First-principles data

monoclinic Hf1 S3 [P2₁/m, No. 11] (uniaxial strain ∥ [010]: +4.5%, transverse dimensions constant) was studied in rVV10, where its theoretical smallest direct gap equals 1.301 eV. In the lab, Hf1 S3 (monoclinic ZrSe3-type, P21/m) shows a smallest direct gap of 2.3 eV (nanostructure, UV-vis-NIR absorption).

Within DFT-PBEsol, Cd3Al3Sb2AsSe3 [Cm] (remark: doubtful) is found to have a mean electronic relative permittivity of 9.450 and a long-wavelength refractive index (mean over directions) of 3.074.

Within GFN1-xTB (tight binding), β-Si3N4 [P63/m] is found to have a volume of 11 Å³ per atom. In the lab, it shows a volume of 10.39 Å³/atom (150 K, diffraction).

Within rev-vdW-DF2, orthorhombic B2 W1 [Pmmn, No. 59] is found to have a density of states within about 0.2 eV of the Fermi level of 0.162 states/eV per atom.

orthorhombic Ba2 Bi1 In6 Sb1 [Amm2, No. 38] was studied in DFT-r2SCAN, where its formation energy equals -0.4 eV per atom.

Within DFT (LDA), orthorhombic Au1 Cu1 Ni2 [Cmmm, No. 65] is found to have a density of states within about 0.2 eV of the Fermi level of 1.250 states/eV per atom, a spin polarisation near the Fermi level of -19.10 % and a largest spin moment on one atom of 0.117 μB.

CsCl-type RhIn [Pm-3m] (+0.8% biaxial strain in the (110) plane) was studied in DFT (LDA) (remark: without LO-TO splitting), where its highest zone-center phonon equals 189 cm⁻¹.

Within DFT-PBEsol, rhombohedral Ni1 O3 Pt1 [R-3, No. 148] is found to have a volume of 10 Å³ per atom.

AlBNP [Pmc21] (+3% biaxial strain in the (001) plane) was studied in DFT-r2SCAN, where its longest distance from P to its first shell of neighbours equals 2.080 Å and its strain normal to the (001) plane equals -1.813 %.

orthorhombic Cu1 Sb2 [Pnnm, No. 58] was studied in DFT-HSE06, where its density of states within about 0.2 eV of the Fermi level equals 0.396 states/eV per atom.

orthorhombic Mo1 Ta3 W2 [Cmm2, No. 35] was studied in DFT (LDA), where its density of states within about 0.2 eV of the Fermi level equals 0.659 states/eV per atom.

Within DFT-PBEsol, monoclinic Mg3 O8 Si2 Zn1 [Cm, No. 8] is found to have a theoretical band gap of 3.6 eV.

Within SevenNet-0 (machine-learned potential), CsKRbLaI6 [R3] is found to have an elastic constant C44 of 2.39 GPa, a highest zone-centre vibration of the computed cell of 113.4 cm⁻¹, an energy of mixing from CsRb2LaI6 and CsK2LaI6 in the R3 structure of -1.943 meV/atom, a Poisson's ratio (Hill average) of 0.407, a longitudinal speed of sound in a polycrystal of 1.670 km/s and a transverse speed of sound in a polycrystal of 0.660 km/s.

Within r2SCAN+D3(BJ)-ATM+SOC, orthorhombic Al2 Cu1 [Pmmm, No. 47] is found to have a density of states within about 0.2 eV of the Fermi level of 0.280 states/eV per atom.

monoclinic C6 Ge5 Sn3 [Cm, No. 8] was studied in DFT-HSE06, where its volume equals 16 Å³ per atom.

ScCuTe2 [P-421m] was studied in optB88-vdW, where its hole mass (harmonic mean over directions) equals 0.263 m_e.